First-principles data

crystal  space group  case  expt.  theory  remark  maximum zone-center phonon frequency (no LO-TO splitting) [cm^-1]
TaZr$_{3}$CN$_{3}$  Pmm2, no. 25  -  -  DFT-PBEsol  without LO-TO splitting  639
Mg$_{2}$PtCu  P4/mmm, no. 123  -  -  PET-MAD-S 1.6 (machine-learned potential)  doubtful: it relaxed to a cell whose proportions differ from the given one's by over 8%; without LO-TO splitting  324
Sc$_{4}$Sb$_{2}$AsTe  Cmmm, no. 65  -  -  hybrid DFT (HSE06)  without LO-TO splitting  261
rock-salt lead monosulfide  -  -  highest zone-centre phonon 65 cm⁻¹ (at 300 K)  DFT-PBEsol  without LO-TO splitting  68
Rh3Zn2Sb  P-3m1  +3% uniaxial strain along [11-20], other dimensions held  -  PET-OMat-S (machine-learned potential)  without LO-TO splitting  186
Ba$_{2}$H$_{3}$Cl  P$\bar{3}$m1, no. 164  -  -  DFT (LDA)  without LO-TO splitting  949
SiGe  R-3m  -  Si0.5Ge0.5 (diamond-type random alloy, Fd-3m): highest zone-centre phonon 490 cm⁻¹ (film, 300 K, Raman scattering)  PET-OMat-S (machine-learned potential)  without LO-TO splitting  473
Ag$_{5}$Al  P4/mmm, no. 123  at a pressure of 1.5 GPa  -  PET-MAD-S 1.6 (machine-learned potential)  without LO-TO splitting  253
PbGe$_{5}$  P$\bar{4}$m2, no. 115  -  -  hybrid DFT (HSE06)  without LO-TO splitting  279
Pb$_{2}$SnSe$_{2}$Te  P$\bar{3}$m1, no. 164  -  -  SevenNet-0 (machine-learned potential)  without LO-TO splitting  139
Mo$_{6}$B$_{3}$C  Amm2, no. 38  -1% equibiaxial strain in (001)  -  DFT (r2SCAN)  without LO-TO splitting  583
KHS (potassium sulfhydrate)  P2$_{1}$/m, no. 11  -  -  hybrid DFT (HSE06)  without LO-TO splitting  2678
ZrV$_{2}$S$_{4}$Se$_{2}$  P$\bar{3}$m1, no. 164  -1.5% equibiaxial strain in (0001)  -  r2SCAN+rVV10  without LO-TO splitting  393
FePt$_{2}$Ni  P4/mmm, no. 123  +1% equibiaxial strain in (001)  -  DFT-PBEsol  without LO-TO splitting  233
TlSe-type In$_{0.5}$Ga$_{0.5}$Te  -  -  -  DFT (r2SCAN)  without LO-TO splitting  226
ε-titanium(II) oxide  -  -1.6% equibiaxial strain in (10$\bar{1}$0)  -  DFT-PBEsol  without LO-TO splitting  603
MgNb$_{2}$O$_{6}$ (magnesium metaniobate)  Amm2, no. 38  -  MgNb2O6 (Pbcn): highest zone-centre phonon 906.8 cm⁻¹ (powder, doped, Raman)  MACE-MPA-0 (machine-learned potential)  without LO-TO splitting  917
Rb$_{2}$AuBr  R$\bar{3}$m, no. 166  at the lattice parameters of Rb$_{2}$AuCl  -  DFT-PBEsol  without LO-TO splitting  99
Ga$_{2}$Al$_{4}$PNAs$_{4}$  Cm, no. 8  shear strain of +3% between the [001] and [010] directions  -  PET-MAD-S 1.6 (machine-learned potential)  without LO-TO splitting  594
InN  R3m  -  InN (F-43m): highest zone-centre phonon 457 cm⁻¹ (film, Raman scattering)  DFT-PBEsol  without LO-TO splitting  573
ThNF (thorium nitride fluoride)  R$\bar{3}$m, no. 166  +0.75% equibiaxial strain in (0001)  -  SevenNet-0 (machine-learned potential)  without LO-TO splitting  539
AgPSe  Pnma, no. 62  -  -  DFT-PBEsol  without LO-TO splitting  424
Ag3PS4  Pmn21  +1% biaxial strain in the (100) plane, other dimensions held  -  DFT-PBEsol  without LO-TO splitting  511
Tl$_{3}$TeI  C2/m, no. 12  -  -  r2SCAN+rVV10  without LO-TO splitting  107